{"compound": "La2Cu4Ge3As", "space_group": "P4mm", "method": "r2SCAN meta-GGA", "incompressibility [GPa]": 101}
{"compound": "L12 LaSn3", "space_group": "Pm-3m", "method": "r²SCAN+rVV10", "incompressibility [GPa]": 62, "experiment": "bulk modulus = 51.5 GPa (295 K, from elastic constants of the neutron phonon dispersion)"}